Q: What does r2SCAN meta-GGA give for KZn2BO3Br2 in R32?
A: The directionally averaged hole effective mass (harmonic mean) is 2.084 m_0.

Q: What does DFT (PBEsol) give for Y2PdAg in P4/mmm?
A: The cell parameter a is 3.505 Å, the cell length c is 7.123 Å, the mass density is 7.443 g/cm³ and the average nearest-neighbor distance is 3.026 Å.

Task: estimate the DFT (PBEsol) result for LaMn2AlGaSi in P4mm.
Answer: calculated band-gap energy 0.00 eV

Task: estimate the DFT (PBEsol) result for Ag2NiCu in P4/mmm (remark: without LO-TO splitting).
Answer: highest Γ-point phonon frequency 233 1/cm

Task: estimate the HSEsol result for cubic perovskite BaMoO3.
Answer: cell volume per atom 12.7 Å³/atom

Task: estimate the OFR2 result for Co3V2O8 in P-1.
Answer: magnetization M 0.69 Bohr magnetons per atom

Q: What does r2SCAN meta-GGA give for eta-Mn3N2 in I4/mmm (under biaxial strain of +1.5% in the (001) plane)?
A: The DOS within ~0.4 eV of E_F is 0.283 states/eV per atom, the highest phonon frequency at q = 0 for the cell used in the calculation is 653.2 1/cm, the max. atomic spin moment m_s is 3.604 Bohr magnetons and the strain energy E_s is 4.388 meV/atom.
Measurements on unstrained Mn3N2 (I4/mmm) find an ordered moment of 3.4 μB (for Mn, 11 K, neutron powder diffraction).

Task: estimate the DFT (PBEsol) result for YMoSi in P4/nmm.
Answer: magnetization M 0.01 Bohr magnetons per atom